Simulation summary

| Formula | Symmetry | System | lab value | Functional | Remark | Static relative permittivity |
|---|---|---|---|---|---|---|
| WAl2O6 | P-31m, no. 162 | -3.6% (0001) biaxial strain, out-of-plane dimension fixed | - | r2SCAN+D3(BJ)-ATM | - | 18 |
| Al3GaSb2As2 | Pmm2, no. 25 | - | - | r2SCAN+D4 | doubtful | 12 |
| orthorhombic PbCsBr3 | - | under uniaxial strain of +1.6% in the [001] direction, other dimensions fixed | unstrained PbCsBr3 (Pnma): static permittivity 20.5 (MHz dielectric measurement) | r²SCAN | - | 14 |
| AlInHgTe4 | I-4, no. 82 | - | - | GGA-PBEsol | doubtful | 15 |
| CdGeO3 | R-3, no. 148 | constrained to the ZnGeO3 lattice | - | r2SCAN+D3(BJ)-ATM | - | 9 |
| CdZnBe2Se4 | Pm, no. 6 | - | - | r2SCAN+D3(BJ)-ATM | - | 9 |
| rock-salt MgSe | Fm-3m | -4.5% uniaxial strain along [111] | - | DFT-LDA | - | 16 |
| Rb2LiIrBr6 | P-3m1 | -2.4% biaxial strain in the (11-20) plane | - | r²SCAN | - | 8 |
| pyrochlore Cd2Sb2O7 | - | - | - | r²SCAN | doubtful: two programs disagree under PBEsol | 13 |
| BiCoTi | F-43m, no. 216 | - | - | GGA-PBEsol | - | 34 |
| K2LaYO4 | P2/m | +2.25% shear strain between [010] and [001] | - | r2SCAN+D3(BJ) | - | 16 |
| Cs2ScCl5 | P4/mmm | - | - | GGA-PBEsol | - | 8 |